DFT results

At the HSE level, MgInAsSe [No. 156] shows a calculated band gap of 1.33 eV.
At the r²SCAN level, the (100) face of sodalite-type Mg4P6N12S shows an ionization energy of 5.02 eV.
According to r²SCAN, LuWC2 [R-3m] (remark: with spin-orbit coupling) has an energy above competing phases of 53 meV/atom.
At the r²SCAN level, WPt3 [No. 194] shows a bulk modulus of 301 GPa.
At the r²SCAN level, WRe8C [No. 160] shows a formation energy of 0.10 eV/atom.
At the Boltzmann equation in PET-MAD, on a structure that the potential relaxed and DFT didn't level, Y2PtB3C3Bi [No. 146] (temperature: 300) shows a share of the heat-carrying phonons' scattering that is by four-phonon collisions at 300 K by the Boltzmann equation in a learned potential of 6.7 %, a free path beyond which half of the heat is carried at 300 K by the Boltzmann equation in a learned potential of 13.0 nm, a lattice thermal conductivity along a at 300 K by the Boltzmann equation in a learned potential of 11.80 W/(m K), a lattice thermal conductivity along b at 300 K by the Boltzmann equation in a learned potential of 11.80 W/(m K) and a lattice thermal conductivity along c at 300 K by the Boltzmann equation in a learned potential of 2.06 W/(m K).
According to DFT-LDA, Y5Ir2Bi [No. 140] (compare: mixture) has a calculated band gap in LDA of 0.00 eV.
At the HSE level, ScTiO3 [Cc] shows a net magnetic moment of 0.00 μB/atom.
At the r²SCAN level, GdB3O6 [No. 14] shows a density of 4.16 g/cm³ and a cohesive energy of 6.86 eV/atom.
According to HSEsol, Ag2ZnSnTe2S2 [No. 42] (remark: without LO-TO splitting) has a highest zone-center phonon frequency of 310 cm-1.
At the r²SCAN+rVV10 level, W3O6(P2O7) [No. 62] shows a spin polarisation of the current, negative for the minority spin of -1 % and a ratio of the highest to the middle plasma frequency of 1.8.
At the r²SCAN+rVV10 level, K4(O2)F2 [No. 65] shows a density of 2.15 g/cm³, an energy above competing phases of 159 meV/atom and a cohesive energy of 3.33 eV/atom.
According to HSE, NaSrCaGeN3 [C2/m] has a calculated band gap of 3.07 eV.
According to r²SCAN, YTc2 [No. 15] has a shear modulus of 22 GPa and a Young's modulus of 63 GPa.
According to r²SCAN, Co3P [No. 129] (remark: the magnetic order is undecided) has a largest atomic moment of 2.02 μB, a magnetisation of 0.55 T, a size of the spin polarisation at Fermi level of 29 % and a lead of parallel spins over the best other order of -1 meV per magnetic atom.
According to an optimally tuned hybrid with spin-orbit coupling, SnGeO4 [Cmmm] has a calculated band gap of 3.67 eV.
At the vdW-DF3-opt2 level, CaY2Te8Se2 [No. 115] shows a formation energy of -0.89 eV/atom.
At the HSE06 with spin-orbit coupling level, FrPbF3 [No. 160] shows a share of the conduction edge's spins on one axis in HSE06 of 50 %, a spin splitting at the conduction edge in HSE06 of 271 meV, a band gap with spin-orbit coupling in HSE06 of 3.23 eV, a share of the valence edge's spins on one axis in HSE06 of 50 %, a spin splitting at the valence edge in HSE06 of 31 meV and a linear coefficient of the valence edge's spin splitting in HSE06 of 0.49 eV Å.
At the an optimally tuned hybrid (PBE-based) level, Ga2Al5P5S3 [No. 26] shows a tuned share of exact exchange at short range of 28.6 % and a spread of the Wannier function that it's tuned on of 2.70 Å².
Experimentally, BiB3O6 (C2) has a volume of 11.13 Å³/atom (diffraction). According to r²SCAN, BiB3O6 [No. 4] (NSP calculation) has a volume of 8.9 Å³/atom.
At the r²SCAN level, BaCd2Sb2 [No. 164] shows a bulk modulus of 41 GPa.
At the Meep, on r²SCAN with the gap of HSE06 level, Ba2SrCa2Ge2N6 [C2/c] (gap: HSE06, wavelength: 193, period: 100, width: 30, height: 150) shows a wire-grid extinction ratio at 193 nm of 42.6 dB and a wire-grid transmittance at 193 nm of 26 %.
At the r²SCAN+rVV10 level, HgMoAsPSe2 [No. 156] shows a shear modulus of 23 GPa and a Young's modulus of 57 GPa.
According to r²SCAN, Sc5NbN6 [No. 12] has a density of 4.99 g/cm³, an energy above competing phases of 23 meV/atom, a cohesive energy of 6.66 eV/atom and a states at Fermi level of 0.22 per eV per atom.